First-principles data

SbGaSSe2 in No. 160 by PET-OMat-S+D3(BJ) (machine-learned potential) -> formation energy -0.4 eV per atom
Rb2LaScS4 in No. 164 by DFT-r2SCAN -> formation energy -2.1 eV per atom
MoCo3 in No. 139 by DFT-PBEsol -> formation energy 0.0 eV per atom; vs experiment: MoCo3 (P63/mmc): formation enthalpy = -21.2 kJ/mol (298 K, solid-electrolyte emf data)
YSc3O8 in No. 8 by MACE-MPA-0 (machine-learned potential) -> formation energy -3.0 eV per atom
SrAl2C2 in No. 164 by DFT-r2SCAN -> formation energy -0.3 eV per atom
ZrNbAl6 in C2/m by LAK (remark: doubtful: it includes the strain energy of another functional's geometry) -> formation energy -0.5 eV per atom
MgZrCu in P4/nmm by AM05 -> formation energy -0.1 eV per atom
half-Heusler VRuSb in No. 216 by DFT-PBEsol -> formation energy -0.2 eV per atom
ordered Mg0.2Cd0.4Zn0.4S in No. 160 by DFT-PBEsol -> formation energy -0.8 eV per atom
Y3PdNiCuAl3 in No. 174 by DFT-r2SCAN -> formation energy -0.7 eV per atom
Hf2Sn2Se5S3 in Cm by DFT (LDA) (remark: doubtful: it includes the strain energy of another functional's geometry) -> formation energy -0.9 eV per atom
Y2SbO2 in No. 139 by SevenNet-l3i5 (machine-learned potential) -> formation energy -2.7 eV per atom
SnPb3O6 in R3 by DFT-r2SCAN -> formation energy -1.1 eV per atom
ordered K0.25Rb0.75MgBi in No. 107 by DFT-PBEsol -> formation energy -0.5 eV per atom
MgIrZn2 in No. 119 by DFT-HSE06 (remark: doubtful: it includes the strain energy of another functional's geometry) -> formation energy -0.3 eV per atom
Na2Li2CaP2 in No. 166 by DFT-HSE06 -> formation energy -0.8 eV per atom